First-principles data

Compound	Symmetry	Case	expt.	Functional	Remark	Result
Pt12ZnAl3	P4/mmm	-	-	GGA-PBE	-	density ρ 17.14 g/cm3; mean NN distance 2.754 angstrom; a 3.921 angstrom; unit-cell edge length c 15.68 angstrom; average Pt-site bond length (12 nearest neighbors) 2.772 angstrom
CoO	Cmc21	-	CoO (Fm-3m): volume = 9.71 Å³/atom (diffraction)	PET-OMat-S (machine-learned potential)	doubtful	atomic volume 12.3 Å³/atom
SbI2	-	nanosheet	-	GGA-PBEsol	-	mean NN distance 3.270 angstrom; height difference Δz between the highest and lowest atoms 3.898 angstrom; a 3.714 angstrom; average Sb-site bond length (8 nearest neighbors) 3.270 angstrom
Nb6PbGe	P-6m2	-	-	GGA-PBEsol	-	atomic volume 17.8 Å³/atom
CdZrCSe	P3m1	-	-	GGA-PBEsol	without LO-TO splitting	highest Γ-point phonon frequency 737 cm-1
Sc6InN7	R-3m	+3% (0001) biaxial strain	-	GGA-PBEsol	-	ε_zz (z normal to the (0001) plane) -1.444 %
CuGaAsBr	I212121	-	-	MACE-MPA-0 (machine-learned potential)	without LO-TO splitting	highest Γ-point phonon frequency 248 cm-1
GeSi3	P-6m2	-	Si0.75Ge0.25 (diamond-type random alloy, Fd-3m): highest zone-centre phonon = 502 cm⁻¹ (film, 300 K, Raman scattering)	PET-OMAD-S (machine-learned potential)	without LO-TO splitting	highest Γ-point phonon frequency 489 cm-1